Crystal	Space group	Case	lab value	Theory	Remark	Result
CoNiB<sub>2</sub>	Amm2	at 4 GPa	-	HSE06	-	calculated band gap 0.00 eV
silicon monophosphide (SiP)	R-3m	at 4.5 GPa	SiP (Cmc21) at ambient pressure: highest zone-centre phonon 554 cm⁻¹ (polarised Raman)	rev-vdW-DF2	without LO-TO splitting	highest optical phonon frequency at Γ 558 cm^-1
thallium phosphide (TlP)	I4/m	at 1 GPa	-	r²SCAN	without LO-TO splitting	highest optical phonon frequency at Γ 423 cm^-1
CdMg<sub>5</sub>S<sub>4</sub>Te<sub>2</sub>	P3m1	-	-	SevenNet-0 (machine-learned potential)	without LO-TO splitting	highest optical phonon frequency at Γ 348 cm^-1
LuWN3	P21/m	-	-	HSE06	-	calculated minimum direct band gap 2.111 eV; orientationally averaged effective hole mass (harmonic average) 0.731 m₀
Mg<sub>2</sub>OS	Pmmn	-0.8% biaxial strain parallel to (001)	-	r²SCAN+D3(BJ)	-	atomic volume 13.4 Å³ per atom
ordered In<sub>0.25</sub>Al<sub>0.75</sub>P	P-4m2	at 1 GPa	-	PBEsol	-	atomic volume 21.3 Å³ per atom
D022 niobium trialuminide	-	ε_[100] = -0.5%, uniaxial	-	HSE06	-	DOS near E<sub>F</sub> (about ±0.2 eV) 0.117 states/eV per atom; E<sub>strain</sub> 0.279 meV/atom; uniaxial stress (tension positive) -1.148 GPa